Simulation summary

1. tetragonal NaGaSe2 (No. 140), same cell size and shape as NaGaTe2: GW (G0W0 from PBE) calculated smallest direct gap 2.523 eV
2. Mg2PtPd (Fm-3m), +1% uniaxial strain along [111]: r2SCAN density of states within about 0.2 eV of the Fermi level 0.346 states/eV per atom, mean Fermi velocity 8.124 10⁵ m/s, energy relative to the unstrained cell 0.870 meV/atom, uniaxial stress, positive in tension 1.806 GPa
3. α-WB (I41/amd), -0.8% biaxial strain in the (001) plane: MACE-MPA-0 (machine-learned potential) volume 10.4 Å³/atom; vs observed: unstrained WB (I41/amd): volume = 10.27 Å³/atom (diffraction)
4. trigonal HgSeTeZn (P3m1): PET-MAD-S 1.6 (machine-learned potential) shear modulus (Hill average) 19.22 GPa, Young's modulus (Hill average) 50.75 GPa, elastic constant C11 72.12 GPa, elastic constant C12 35.89 GPa, elastic constant C13 28.44 GPa, elastic constant C33 95.47 GPa
5. orthorhombic MoNb$_2$Se$_8$W (Imm2): PBE+D3(BJ) volume 20.4 Å³/atom
6. cubic CoPt (Pm$\bar{3}$m): PBE net moment 1.17 μB/atom; vs observed: CoPt (CuAu type, P4/mmm): saturation moment per atom = 1 μB (0 K, ordered state)
7. tetragonal MoN$_2$V (P4/mmm): HSE06 (remark: doubtful) largest spin moment on one atom 1.511 μB
8. ZrNbN2 (P4/mmm): MACE-MPA-0 (machine-learned potential) elastic constant C44 58.41 GPa, Poisson's ratio (Hill average) 0.354, longitudinal speed of sound in a polycrystal 7.430 km/s, transverse speed of sound in a polycrystal 3.535 km/s, elastic Debye temperature 522.4 K
9. cubic Cr$_6$Ge$_6$Mn$_{16}$Si (Fm$\bar{3}$m): PBE energy of formation 0.07 eV/atom
10. rhombohedral AuPd (R$\bar{3}$m), (10$\bar{1}$0)-plane biaxial strain: +1.2%: PET-MAD-S 1.6 (machine-learned potential) volume 16.4 Å³/atom
11. LaScO3 (P3m1): PBEsol density 5.681 g/cm³, lattice constant a 3.679 Å, lattice constant c 5.780 Å; vs observed: LaScO3 (perovskite, Pnma): density = 5.786 g/cm³ (from unit-cell volume)
12. L12 Fe$_3$Pt, pressurized to 12 GPa: MACE-MPA-0 (machine-learned potential) (remark: without LO-TO splitting) top optical phonon 244 cm-1
13. monoclinic GeSSnTe (Cm), uniaxial strain ∥ [010]: -2%: PBE lattice constant a 7.606 Å, lattice constant b 4.103 Å, lattice constant c 7.247 Å, density 5.393 g/cm³, mean distance to the nearest neighbour 2.680 Å, shortest distance from S to its first shell of neighbours 2.584 Å
14. fluorite-type H$_2$La, uniaxial strain ∥ [001]: -0.75%: PBE density of states within about 0.2 eV of the Fermi level 0.315 states/eV per atom, mean Fermi velocity 5.167 10⁵ m/s, energy relative to the unstrained cell 0.133 meV/atom, uniaxial stress, positive in tension -0.378 GPa
15. cubic LuNi$_4$Sn (F$\bar{4}$3m): PW91 density of states within about 0.2 eV of the Fermi level 0.886 states/eV per atom
16. hexagonal CGe$_3$ (P6$_3$mc): PBE energy of formation 0.57 eV/atom
17. orthorhombic AlInMgO$_4$ (Imma), uniaxial strain ∥ [001]: -1%: PBEsol hole mass (harmonic mean over directions) 1.370 m_e, energy relative to the unstrained cell 0.560 meV/atom, uniaxial stress, positive in tension -1.487 GPa
18. monoclinic In$_4$Ni$_5$Sn (Cm): PET-OMat-S (machine-learned potential) (remark: without LO-TO splitting) top optical phonon 235 cm-1
19. t-O$_2$Zr, pressurized to 3 GPa: PET-MAD-S 1.6 (machine-learned potential) volume 11.1 Å³/atom; vs observed: O2Zr (P42/nmc) at ambient pressure: volume = 11.16 Å³/atom (diffraction)
20. trigonal ordered InAs$_{0.5}$Sb$_{0.5}$ (P3m1), pressurized to 1.5 GPa: B3PW91 calculated band gap 0.00 eV; vs observed: InAs0.5Sb0.5 (alloy, zinc blende, F-43m): band gap = 0.11 eV (film, 5 K, magneto-infrared transmission)
21. monoclinic Cr$_3$Se$_4$, uniaxially strained by +1.6% along [010], zero transverse strain: LDA net moment 1.43 μB/atom
22. Sr2InTaO6 (Fm-3m): r2SCAN lattice constant a 8.188 Å, density 6.861 g/cm³, mean distance to the nearest neighbour 2.173 Å; vs observed: a = 8.212 Å (diffraction)
23. CoWP (Pnma), at 12 GPa: PET-MAD-S 1.6 (machine-learned potential) volume 11.5 Å³/atom
24. cubic BaZrO3 (Pm-3m), -0.8% biaxial strain in the (110) plane: PBE energy relative to the unstrained cell 2.025 meV/atom, mean in-plane stress, positive in tension -2.482 GPa